* LaPdMnGe$_{2}$ [I$\bar{4}$m2], (110)-plane biaxial strain: +2%, cell clamped out of plane: DFT (LDA) calculated energy band gap 0.00 eV
* TiRhAl$_{2}$ [I4/mmm], 4.5 GPa: DFT-r2SCAN density of electronic states g(E) within roughly 0.2 eV on either side of the Fermi level 0.720 states/eV per atom, mean Fermi speed 2.569 10⁵ m/s, spin polarisation in the vicinity of the Fermi level 80.78 %, largest local magnetic moment (spin contribution) 1.021 μB
* Y$_{2}$Cu$_{2}$Te [P$\bar{6}$m2]: PET-OMat-S (machine-learned potential) Hill shear modulus 22.52 GPa, Hill-averaged Young's modulus 60.88 GPa, elastic modulus C$_{11}$ 96.59 GPa, elastic modulus C$_{12}$ 58.21 GPa, elastic modulus C$_{13}$ 50.22 GPa, elastic modulus C$_{33}$ 106.2 GPa
* ZrTiTe$_{4}$ [P2/m], (100)-plane biaxial strain: +2.4%, cell clamped out of plane: HSE06+D3(BJ) calculated energy band gap 0.00 eV
* ZnAt2 [P-3m1]: DFT (LDA) wavenumber of the lowest-lying optical phonon at the Brillouin zone centre (negative if imaginary) 43.11 cm^-1, relative permittivity ε$_{r}$ (electronic contribution, averaged over directions) 8.555, directionally averaged long-wavelength refractive index 2.925
* Cd$_{6}$ZnS$_{7}$ [R3m]: AM05 (remark: doubtful: it includes the strain energy of another functional's geometry) formation enthalpy -0.59 eV atom⁻¹
* MgTlF$_{3}$ [Pm$\bar{3}$m], 4 GPa: DFT-PBEsol mean atomic volume 12.9 Å³ per atom
* CaCu$_{2}$In [P4/mmm]: vdW-DF-cx (remark: without LO-TO splitting) ω$_{max}$(Γ) 228 cm^-1
* BiSBr [P3m1]: PET-OMat-S+D3(BJ) (machine-learned potential) mean atomic volume 29.6 Å³ per atom [experiment: BiSBr (Pnma): volume = 26.00 Å³/atom (diffraction)]
* CsRhF$_{6}$ [R$\bar{3}$]: SevenNet-0 (machine-learned potential) elastic modulus C$_{44}$ 4.12 GPa, VRH Poisson's ratio 0.303, longitudinal wave speed c$_{L}$ in a polycrystal 2.216 km/s, shear sound speed (polycrystalline) 1.177 km/s, Debye temperature derived from elastic moduli 147.3 K
* Ta2W3 [R-3m]: DFT-HSE06 (remark: without LO-TO splitting) ω$_{max}$(Γ) 206 cm^-1
* titanium ditelluride (TiTe$_{2}$) [Fdd2]: PET-OMat-S (machine-learned potential) mean atomic volume 29.7 Å³ per atom [experiment: TiTe2 (P-3m1): volume = 26.76 Å³/atom (diffraction)]
* Hg2Zn3SSe4 [R3m]: SCAN+rVV10 (remark: doubtful: the gap is so narrow that the bands may be crossed or inverted) calculated minimum direct band gap 0.143 eV
* NbVPt8 [Cmmm]: DFT-r2SCAN mean atomic volume 15.2 Å³ per atom
* KScS$_{2}$ [P$\bar{3}$m1]: DFT-HSE06 calculated energy band gap 2.90 eV
* CsLuO$_{2}$ [P6$_{3}$/mmc]: DFT-PBEsol mean atomic volume 17.3 Å³ per atom
* wolframite-type scandium tantalate, -2% strain applied along the [100] axis: HSE06+BSE E$_{b}$ (lowest direct exciton) 0.608 eV, excitation energy of the lowest-lying bright excitonic state 5.240 eV, index of refraction n at a wavelength of 589 nm accounting for electron-hole attraction 2.269
* YCuTl$_{5}$ [P4/mmm], cell parameters taken from YCuIn$_{5}$: DFT-HSE06 calculated energy band gap 0.00 eV
* RbOsF$_{6}$ [R$\bar{3}$m]: DFT-r2SCAN (remark: without LO-TO splitting) ω$_{max}$(Γ) 679 cm^-1
* SrNiAuZn [R3m]: HSE12 mean atomic volume 21.9 Å³ per atom
* La2ZnTiO6 [R-3]: B1WC calculated minimum direct band gap 4.659 eV [experiment: La2ZnTiO6 (P21/c): band gap = 3.9 eV (powder, diffuse reflectance)]
* AgNCO [P2$_{1}$/m], -1.5% strain applied along the [100] axis: r²SCAN+D3(BJ)-ATM strain energy 0.262 meV atom⁻¹, σ (uniaxial, tension positive) -0.393 GPa
* Na$_{2}$MoO$_{2}$Te$_{2}$ [C2/c]: DFT-PBEsol Hill shear modulus 5.34 GPa, Hill-averaged Young's modulus 14.27 GPa, VRH Poisson's ratio 0.335, longitudinal wave speed c$_{L}$ in a polycrystal 2.377 km/s, shear sound speed (polycrystalline) 1.185 km/s
* HfNF [R$\bar{3}$m]: PET-MAD-S 1.6 (machine-learned potential) (remark: without LO-TO splitting) ω$_{max}$(Γ) 624 cm^-1
* lithium oxide (Li$_{2}$O) [Fm$\bar{3}$m]: PBE0 calculated energy band gap 7.37 eV [experiment: band gap = 8.0 eV (single crystal)]
* Y$_{2}$AgC [R$\bar{3}$m]: DFT-PBEsol (remark: without LO-TO splitting) ω$_{max}$(Γ) 424 cm^-1
* MgGa$_{2}$SiSb$_{4}$ [I$\bar{4}$2m]: MGGAC harmonic average of the effective mass of holes over crystal directions 0.212 m0
* Ta2Hf2GeSi [P4mm]: PET-MAD-S 1.6 (machine-learned potential) elastic modulus C$_{44}$ 25.32 GPa, VRH Poisson's ratio 0.360
* Ti2AuB2 [Cmmm]: HISS calculated energy band gap 0.00 eV
* KInRuH6 [P312]: mTASK (remark: doubtful) harmonic average of the effective mass of holes over crystal directions 2.929 m0
* BaSrCoPdN [Imma]: DFT-PBEsol bulk modulus B 73 GPa
* Lu$_{3}$ScB$_{8}$ [P6/mmm], (11$\bar{2}$0) biaxial strain, ε = +1%: vdW-DF-cx density of electronic states g(E) within roughly 0.4 eV on either side of the Fermi level 0.297 states/eV per atom